Simulation summary

MACE-MPA-0 (machine-learned potential) predicts that Ag2MgSiTe4 (I-4) has a bulk modulus of 37 GPa.
MACE-MPA-0 (machine-learned potential) predicts that Cu2MgS4Si (P-3m1) has a bulk modulus of 46 GPa.
SevenNet-0 (machine-learned potential) predicts that half-Heusler NiSbTi has a bulk modulus of 136 GPa.
PET-OMAD-S (machine-learned potential) gives 2H-CSi (hexagonal wurtzite as starting point) a bulk modulus of 213 GPa. As measured, CSi (β (3C), F-43m) has a bulk modulus of 225 GPa (298 K, from elastic constants).
PET-OMat-S (machine-learned potential) gives AsPTa2 (Imm2) a bulk modulus of 190 GPa.
r2SCAN meta-GGA predicts that AlAsInP (P3m1) has a bulk modulus of 72 GPa.
GFN1-xTB (tight binding) predicts that GeSi (R-3m) has a bulk modulus of 78 GPa.
PET-MAD-S 1.6 (machine-learned potential) gives Cd8S2Se3Te3 (Pm) a bulk modulus of 45 GPa.
GGA-PBEsol gives LaNaO6Pb2 (P4/mmm) a bulk modulus of 119 GPa.
GGA-PBE gives C4NbTa3 (Pm-3m) a bulk modulus of 321 GPa.
r2SCAN meta-GGA gives bcc Fe a bulk modulus of 182 GPa. Experimentally, it has a bulk modulus of 170 GPa (α).
GGA-PBEsol gives blue gold (AuIn2) a bulk modulus of 71 GPa.
WC predicts that In2PSb (P-4m2) has a bulk modulus of 52 GPa.
MACE-MPA-0 (machine-learned potential) predicts that Nb2W5 (C2/m) has a bulk modulus of 323 GPa.
PBE+D3(BJ) predicts that rhombohedral Sb2Se3 (R-3m) has a bulk modulus of 42 GPa. Experimentally, Sb2Se3 (Pnma) has a bulk modulus of 30 GPa (powder, pressure-volume equation of state).
PET-OMat-S (machine-learned potential) gives O3SnZn (R-3) (cell parameters taken from ZnGeO3) a bulk modulus of 278 GPa.
LAK predicts that cubic O2Ti (Fm-3m) has a bulk modulus of 289 GPa. In experiments on O2Ti (phase not stated), the bulk modulus is 215 GPa.
WC gives rocksalt LaS a bulk modulus of 91 GPa. Measurements on it find a bulk modulus of 89 GPa.
PET-OMat-S (machine-learned potential) gives WSi2 (P6422) (on the lattice of TaSi2) a bulk modulus of 150 GPa. In experiments on unstrained WSi2 (I4/mmm), the bulk modulus is 222 GPa.
GGA-PBEsol predicts that face-centered cubic Ti has a bulk modulus of 115 GPa. Experiment gives Ti (α (hcp), P63/mmc) a bulk modulus of 107.3 GPa (298 K, derived from measured elastic constants).
ADP (force field) gives hcp Ni (P63/mmc) a bulk modulus of 158 GPa. Experiment gives Ni (fcc, Fm-3m) a bulk modulus of 177.3 GPa.
GGA-PBE predicts that Cd2MgS2Se (P3m1) has a bulk modulus of 51 GPa.
PET-OMat-S (machine-learned potential) gives CGePbSn (P-4m2) a bulk modulus of 58 GPa.
GGA-PBEsol gives CsI2Tl (P-3m1) a bulk modulus of 13 GPa.